Simulation summary

When NiV2 (#69) (-1% biaxial strain in the (010) plane) is calculated with r²SCAN, the lowest zone-centre optic mode frequency (negative when imaginary) is 144.6 cm-1.
When RbInGeBr6 (P312) is calculated with GGA-PBEsol, the volume is 36.4 Å³ per atom.
When Mg2O7V2 (#2) is calculated with r²SCAN (remark: without LO-TO splitting), the ω_max(Γ) is 1040 cm-1.
We ran mBJ on ordered Hf0.25Zr0.5Ti0.25O2 (#65) and found that its calculated band gap Eg is 3.54 eV.
We ran r²SCAN+rVV10 on Br6CdSn2 (#12) and found that its calculated band gap Eg is 2.71 eV.
We ran QSGW on K2NbSbO6 (Fm-3m) and found that its calculated band gap Eg is 5.32 eV.
When N4Ru3W (#156) is calculated with PET-OMat-S (machine-learned potential), the volume is 11.1 Å³ per atom.
We ran mBEEF on ordered HgS0.25Se0.5Te0.25 (#25) (remark: doubtful: it includes the strain energy of another functional's geometry) and found that its E_f is -0.19 eV per atom.
When Ir2Pd3 (#12) is calculated with r²SCAN, the lattice parameter along the a axis is 4.751 angstrom, the cell length b is 2.747 angstrom, the unit-cell edge length c is 11.28 angstrom, the crystal density is 16.03 g/cm³, the mean nearest-neighbor separation is 2.705 angstrom and the mean bond length at the Pd site for 12-fold coordination is 2.756 angstrom.
We ran DFT-LDA on CuAg (P-6m2) (on the lattice of PtAg) and found that its N(E) within ~0.2 eV of EF is 0.313 states/eV per atom and its ⟨vF⟩ is 11.46 10⁵ m/s.
We ran DD-PBE0 on BaBiCaF (#129) and found that its calculated band gap Eg is 1.80 eV.
When NbSi2Zr (#11) is calculated with HISS, the calculated band gap Eg is 0.00 eV.
When half-Heusler TiPtGe (F-43m) (+1.6% biaxial strain in the (001) plane) is calculated with RS-DDH, the calculated band gap Eg is 1.14 eV.
When ordered In0.4Ga0.4Al0.2Sb (#119) is calculated with GGA-PBEsol, the second-order elastic constant C44 is 32.44 GPa, the ν_VRH is 0.274, the empirical Vickers hardness estimate is 3.843 GPa, the longitudinal wave velocity of the polycrystalline aggregate is 3.895 km/s, the polycrystalline shear wave velocity is 2.174 km/s and the Debye characteristic temperature from elastic data is 229.4 K.
When Ir2Si (#139) (on the lattice of Pt2Si) is calculated with GGA-PBEsol (remark: without LO-TO splitting), the ω_max(Γ) is 358 cm-1.
We ran WC on YPdP (P63/mmc) (+3% biaxial strain in the (0001) plane, other dimensions held) (remark: doubtful: the average over energy may be far from the value at the Fermi level itself, and can even change the other way) and found that its N(E) within ~0.2 eV of EF is 0.360 states/eV per atom.
When AgAlCaMgS4 (#82) is calculated with PET-OMAD-S+D3(BJ) (machine-learned potential), the bulk modulus B0 is 61 GPa.
We ran r²SCAN on O6SbScSr2 (#87) (+0.8% biaxial strain in the (110) plane) and found that its ε(0) is 21.2. In experiments on unstrained O6SbScSr2 (tetragonal), the static permittivity is 12.5 (at 1 MHz).
When CrB-type BMo (+1.6% biaxial strain in the (001) plane) is calculated with MACE-MPA-0 (machine-learned potential), the volume is 10.6 Å³ per atom. Experiment gives unstrained BMo (I41/amd) a volume of 10.23 Å³/atom (diffraction).
We ran GGA-PBEsol on PTaTi (#59) and found that its volume is 15.4 Å³ per atom.
When ordered Mg0.5Hg0.5Se0.75Te0.25 (#160) (-1% biaxial strain in the (11-20) plane) is calculated with HSE, the volume is 29.2 Å³ per atom.
We ran GGA-PBEsol on La2Ru4Sn3Zn (#115) (on the lattice of La2Ru4ZnGe3) and found that its lowest zone-centre optic mode frequency (negative when imaginary) is -79.65 cm-1.
We ran MACE-MPA-0+D3(BJ) (machine-learned potential) on CSi (#65) (+6.75% shear strain between [010] and [100]) (remark: doubtful: it relaxed to a cell whose proportions differ from the given one's by over 8%) and found that its energy relative to the unstrained structure is 1.439 meV/atom and its shearing stress is 0.708 GPa.
When C3Si2Sn5 (#8) is calculated with GGA-PBEsol, the volume is 19.9 Å³ per atom.
We ran DFT-LDA on BaNiZn (#187) and found that its E_f is -0.07 eV per atom.
We ran HSE on CuPd2Sn (#69) and found that its calculated band gap Eg is 0.00 eV.
When Cd2Gd2NiPtGe4 (C222) is calculated with SevenNet-l3i5 (machine-learned potential), the bulk modulus B0 is 95 GPa.
We ran HSE on Br6CdLi2Sn (#146) (+1.5% biaxial strain in the (10-10) plane) and found that its calculated Eg^dir is 3.486 eV, its energy relative to the unstrained structure is 1.418 meV/atom and its direction-averaged in-plane stress σip (positive for tension) is 0.535 GPa.
We ran GGA-PBEsol on Er2BiTe (R-3m) (on the lattice of Y2BiTe) and found that its magnetic moment is 1.25 μB/atom.
We ran PBEsol+SOC on BaCoO6Si (#149) (remark: not the ground state) and found that its max. atomic spin moment ms is 1.409 Bohr magnetons and its maximum magnitude of the site-projected orbital moment is 0.013 Bohr magnetons.
We ran PET-OMat-S (machine-learned potential) on ordered Mg0.25Zn0.5Hg0.25Te (#6) and found that its lowest zone-centre optic mode frequency (negative when imaginary) is 22.22 cm-1.
When TeZn (#156) is calculated with r²SCAN+D3(BJ), the mean electronic dielectric constant ε∞ is 7.753 and the long-wavelength refractive index n∞ averaged over polarisation directions is 2.784. As measured, TeZn (F-43m) has a refractive index of 2.719 (at 2000 nm, 293 K, recommended fit to published measurements). As measured, TeZn (sphalerite, F-43m) has an electronic permittivity of 7.28.